Q: What does HSE06@PBE give for rhombohedral ordered AlP0.5As0.5(11-20) (#160) (15.8 Å slab)?
A: The ionization energy is 5.9 eV.

Task: estimate the HSE06@PBE result for a 2D sheet of rhombohedral ordered In0.5Ga0.5Se0.5Te0.5 (#160) (3 ML) (remark: doubtful).
Answer: ionization energy 5.8 eV

Task: estimate the DFT-LDA result for zirconium at the hafnium position in a sheet of ordered Sn0.5Ge0.5HfO3 (1/6 substitution) (remark: doubtful).
Answer: ionization energy 6.1 eV

Task: estimate the PBE0@PBE result for the (11-20) surface of Al2PSb (R3m) (12.4 Å film).
Answer: ionization energy 5.6 eV

Task: estimate the GGA-PBEsol result for rutile-type CaBr2(001) (#136) (6.6 Å slab).
Answer: ionization energy 5.8 eV

Q: What does DFT-LDA give for α-cristobalite SiO2(001) (8.8 Å slab)?
A: The ionization energy is 8.3 eV.
In experiments on SiO2 (amorphous), the ionisation energy is 9.4 eV.

Task: estimate the GGA-PBEsol result for the (010) surface of Ca3MnO4 (C2/m) (6.6 Å film).
Answer: ionization energy 2.3 eV

Q: What does rVV10 give for t-HfO2(100) (9.0 Å slab)?
A: The ionization energy is 5.3 eV.

Task: estimate the TPSS result for the (11-20) surface of Al3P2As (P3m1) (9.8 Å film).
Answer: ionization energy 5.6 eV

Q: What does GGA-PBE give for a (001) surface slab of YN (t ≈ 12 Å, outermost Y atoms replaced with La)?
A: The ionization energy is 1.8 eV.

Task: estimate the HSE result for a (110) surface slab of GaSb (thickness: approx. 9 Å).
Answer: ionization energy 4.9 eV

Q: What does HSE06@PBE give for a 2D sheet of monoclinic WSSe (#8) (2 ML) (remark: doubtful)?
A: The ionization energy is 5.3 eV.

Q: What does PBE+D3(BJ) give for a sheet of Sn3SSe5 (Cm) (1 layer) (remark: doubtful)?
A: The ionization energy is 5.9 eV.

Q: What does revPBE give for orthorhombic LaSO(110) (#64) (10.9 Å slab)?
A: The ionization energy is 3.3 eV.

Q: What does GGA-PBE give for the (001) surface of Sc2AlN3 (Immm) (9.2 Å film)?
A: The ionization energy is 3.3 eV.

Q: What does GGA-PBE give for rhombohedral Ga5N2P2As(11-20) (#160) (3.6 Å slab)?
A: The ionization energy is 5.7 eV.

Task: estimate the PBE+D3(BJ) result for a 2D sheet of rhombohedral MoS2 (5 ML) (remark: doubtful).
Answer: ionization energy 5.3 eV
When MoS2 (2H monolayer, P63/mmc) is measured, the ionisation energy is 6.02 eV (monolayer, UPS).

Task: estimate the r²SCAN result for the (100) surface of InAl2Sb3 (I-4m2) (6.7 Å film).
Answer: ionization energy 5.0 eV

Task: estimate the vdW-DF-cx result for trigonal InGa2As3(11-20) (#156) (4.2 Å slab).
Answer: ionization energy 5.2 eV

Task: estimate the PBE0@PBE result for the (0001) surface of alpha-quartz GeO2 (P3121) (9.5 Å film).
Answer: ionization energy 10.0 eV

Q: What does r²SCAN+D3(BJ) give for a sheet of In5GaSe4S2 (Cm) (1 layer)?
A: The ionization energy is 6.3 eV.

Task: estimate the PW91 result for monoclinic SnGe2SeTe2(010) (#8) (10.4 Å slab).
Answer: ionization energy 4.6 eV

Task: estimate the GGA-PBE result for a 2D sheet of GeSSe (remark: doubtful).
Answer: ionization energy 5.9 eV

Task: estimate the DFT-LDA result for monoclinic GaAlO3(100) (5.8 Å slab).
Answer: ionization energy 7.2 eV

Task: estimate the HSE result for zincblende Sn0.5Ge0.5(110) (10.8 Å film with H-terminated surfaces).
Answer: ionization energy 4.8 eV

Task: estimate the GGA-PBEsol result for the (100) surface of TaNbO5 (Pmn21) (7.6 Å film).
Answer: ionization energy 6.3 eV

Q: What does r²SCAN give for monoclinic LuTaO4(010) (#7) (10.1 Å slab)?
A: The ionization energy is 7.6 eV.

Q: What does GGA-PBEsol give for a 2D sheet of GeSb2Te4 (remark: doubtful)?
A: The ionization energy is 4.5 eV.

Task: estimate the DFT-LDA result for rocksalt PbTe(110) (#225) (9.1 Å slab).
Answer: ionization energy 4.9 eV
Experiment gives PbTe (Fm-3m) an ionisation energy of 5 eV (sum of gap and electron affinity).

Task: estimate the r²SCAN result for B1 CaSe(110) (10.4 Å slab).
Answer: ionization energy 4.5 eV

Q: What does HSE06@PBE give for a 2D sheet of brucite H2MgO2 (#164) (4 ML)?
A: The ionization energy is 5.8 eV.

Task: estimate the PBE0@PBE result for trigonal MgGeN2(11-20) (#156) (9.6 Å slab).
Answer: ionization energy 6.1 eV